With EAM (force field), we obtain for tetragonal Ag$_{5}$Al$_{4}$ (I4/mmm) a V/N of 17 Å^3/atom.

With HSE06, we obtain for rhombohedral Zn$_{3}$CdSTe$_{3}$ (R3m) a V/N of 28 Å^3/atom.

Calculations on monoclinic PtAg$_{2}$ (P2/m) with r²SCAN+SOC yield a V/N of 16 Å^3/atom.

Calculations on Ca2Ir2Ga (Immm) with PBEsol yield a V/N of 20 Å^3/atom.

With r2SCAN, we obtain for tetragonal BaCaSb (P4/nmm) a V/N of 37 Å^3/atom.

Calculations on orthorhombic YTiCu$_{6}$ (Pmm2) with HSE12s yield a V/N of 15 Å^3/atom.

Calculations on monoclinic Zn$_{2}$Ga$_{2}$N$_{2}$SO (Pm) with PBEsol yield a V/N of 13 Å^3/atom.

Calculations on Ru2Ir2Co (R3m) with MACE-MPA-0 (machine-learned potential) yield a V/N of 14 Å^3/atom.

Calculations on orthorhombic W$_{4}$Re$_{3}$MoSn$_{4}$ (Amm2) with r2SCAN yield a V/N of 18 Å^3/atom.

With PBEsol, we obtain for Cd4SnSTe2Se2 (C2/m) a V/N of 24 Å^3/atom.

With PET-OMat-S (machine-learned potential), we obtain for orthorhombic TaNi$_{2}$Cu (Pmmn) a V/N of 13 Å^3/atom.

Calculations on triclinic RuCoNi$_{3}$Ag$_{3}$ (P1) with r2SCAN (remark: doubtful) yield a V/N of 14 Å^3/atom.

Calculations on CaRhFeAsP (C2) with PBEsol yield a V/N of 16 Å^3/atom.

With r2SCAN, we obtain for orthorhombic HfZrTi$_{2}$Nb$_{4}$Ge$_{4}$ (Amm2) a V/N of 18 Å^3/atom.

Calculations on ScRuIn (I4mm) with r2SCAN yield a V/N of 18 Å^3/atom.

Calculations on B2 VRu (Pm$\bar{3}$m) with r2SCAN yield a V/N of 13 Å^3/atom. Measurements on it find a volume of 13.50 Å³/atom (diffraction).

Calculations on B19 TiAu with EAM (force field) yield a V/N of 18 Å^3/atom. As measured, TiAu (Pm-3m) has a volume of 17.23 Å³/atom (diffraction).

With HSE06, we obtain for Pb3S2Se (P21/m) a V/N of 28 Å^3/atom.

With HSE06, we obtain for Sr4CaTe5 (I4/mmm) a V/N of 37 Å^3/atom.

With r2SCAN, we obtain for monoclinic Y$_{6}$Ga$_{6}$SeS$_{2}$ (C2/m) a V/N of 22 Å^3/atom.

Calculations on tetragonal Zr$_{3}$Pd$_{2}$In (P4/mmm) with r²SCAN+rVV10 yield a V/N of 19 Å^3/atom.

Calculations on Hf3Cr3As2P (P-6) with PBEsol yield a V/N of 15 Å^3/atom.

With SevenNet-0 (machine-learned potential), we obtain for γ-CsPbI3 (Pnma) a V/N of 49 Å^3/atom. In the lab, it shows a volume of 44.39 Å³/atom (293 K, diffraction).

Calculations on Sc5Sb4Se (I4/m) with PET-OMAD-S (machine-learned potential) yield a V/N of 23 Å^3/atom.

Calculations on cubic Mg$_{6}$BiSbN (F$\bar{4}$3m) with r2SCAN yield a V/N of 20 Å^3/atom.

With r2SCAN, we obtain for tetragonal NbPd$_{6}$Sb (P4/mmm) a V/N of 16 Å^3/atom.

With r2SCAN, we obtain for tetragonal TaW$_{4}$Mo$_{5}$ (P4/mmm) a V/N of 16 Å^3/atom.

Calculations on hexagonal Zr$_{3}$Co$_{2}$PdAl$_{3}$ (P$\bar{6}$2m) with r²SCAN+rVV10 yield a V/N of 16 Å^3/atom.

Calculations on monoclinic Ta$_{2}$Nb$_{2}$TiC$_{5}$ (C2/m) with MACE-MPA-0 (machine-learned potential) yield a V/N of 11 Å^3/atom.

Calculations on triclinic In$_{4}$Hf$_{3}$O$_{12}$ (P1) with r2SCAN yield a V/N of 12 Å^3/atom.

With PET-MAD-S 1.6 (machine-learned potential), we obtain for triclinic Y$_{5}$ScAsS$_{5}$ (P1) a V/N of 21 Å^3/atom.

Calculations on tetragonal ScRh$_{2}$Sn (P4/mmm) with PBEsol yield a V/N of 16 Å^3/atom.